Simulation summary

PBE+D3(BJ) run on LiOH [P4/nmm], +1.5% uniaxial strain along [100] finished: cell volume per atom = 8.4 Å³ per atom; vs experimental value: unstrained LiOH (P4/nmm): volume = 9.08 Å³/atom (diffraction)
DFT (r2SCAN) run on thortveitite-type magnesium pyroarsenate, uniaxial strain ε = -2% along [100] finished: cell volume per atom = 11.7 Å³ per atom; vs experimental value: unstrained Mg2As2O7 (C2/m): volume = 11.77 Å³/atom (diffraction)
DFT (LDA) run on In3GaSe3S [P3m1], biaxially strained by +1% in the (0001) plane finished: cell volume per atom = 26.5 Å³ per atom
DFT (PBEsol) run on rock-salt lead(II) telluride finished: cell volume per atom = 33.2 Å³ per atom; vs experimental value: volume = 33.61 Å³/atom (298 K, diffraction)
DFT (r2SCAN) run on calcium zinc oxide Ca4ZnO5 [I4/mmm], uniaxial strain ε = +1.6% along [001] finished: cell volume per atom = 13.2 Å³ per atom
DFT (r2SCAN) run on gallium scandium nitride GaScN2 [P3m1] finished: cell volume per atom = 13.0 Å³ per atom
DFT (PBEsol) run on nickel cobalt oxide NiCoO2 [R-3m], biaxially strained by +2.25% in the (0001) plane finished: cell volume per atom = 9.6 Å³ per atom
DFT (PBEsol) run on hafnium zirconium oxide HfZr3O8 [P-4m2], biaxially strained by -1.5% in the (001) plane finished: cell volume per atom = 10.8 Å³ per atom
CHGNet 0.3.0 (machine-learned potential) run on tin silicide SnSi3 [P2/m] finished: cell volume per atom = 23.8 Å³ per atom
DFT (PBE) run on yttrium iron germanide Y3Fe5Ge [Imma] finished: cell volume per atom = 17.7 Å³ per atom
DFT (PBEsol) run on strontium tin titanium oxide Sr2SnTiO6 [P4/mmm], starting from the P4mm structure finished: cell volume per atom = 12.6 Å³ per atom
DFT (PBE) run on niobium zirconium oxide NbZrO4 [P-4m2], biaxially strained by +1.5% in the (100) plane finished: cell volume per atom = 11.4 Å³ per atom
DFT (PBEsol) run on lanthanum cobalt silicide LaCo3Si2 [P6/mmm] finished: cell volume per atom = 14.0 Å³ per atom
DFT (PBEsol) run on La2CoTiO6 [Fm-3m] finished: cell volume per atom = 11.4 Å³ per atom
DFT (LDA) run on ScI3O9 [P63] finished: cell volume per atom = 14.2 Å³ per atom; vs experimental value: ScI3O9 (R-3): volume = 14.67 Å³/atom (diffraction)
DFT (LDA) run on CsCl-type CsBr [Pm-3m] finished: cell volume per atom = 35.7 Å³ per atom
DFT (PBEsol) run on In5Ga2NAs6 [R3m] finished: cell volume per atom = 24.7 Å³ per atom
DFT (PBEsol) run on Pt3NiGe2Si2 [Pm], -1.5% biaxial strain in the (001) plane finished: cell volume per atom = 14.6 Å³ per atom
PET-OMat-S (machine-learned potential) run on Li2IrO3 (lithium iridate) [C2/m] finished: cell volume per atom = 13.2 Å³ per atom
PET-OMat-S (machine-learned potential) run on scheelite-type HfSiO4 [I41/a] finished: cell volume per atom = 9.9 Å³ per atom; vs experimental value: HfSiO4 (I41/amd): volume = 10.73 Å³/atom (diffraction)
DFT (PBE) run on In4Al4As7Sb [Pm] finished: cell volume per atom = 27.2 Å³ per atom
GFN1-xTB (tight binding) run on SnGe2Si2 [R3m], under an applied pressure of 1 GPa finished: cell volume per atom = 24.5 Å³ per atom
RPBE run on tin antimonide SnSb7 [R-3] finished: cell volume per atom = 32.1 Å³ per atom
DFT (PBE) run on magnesium zinc oxide MgZn5O6 [Cm], biaxially strained by -2.25% in the (001) plane finished: cell volume per atom = 12.1 Å³ per atom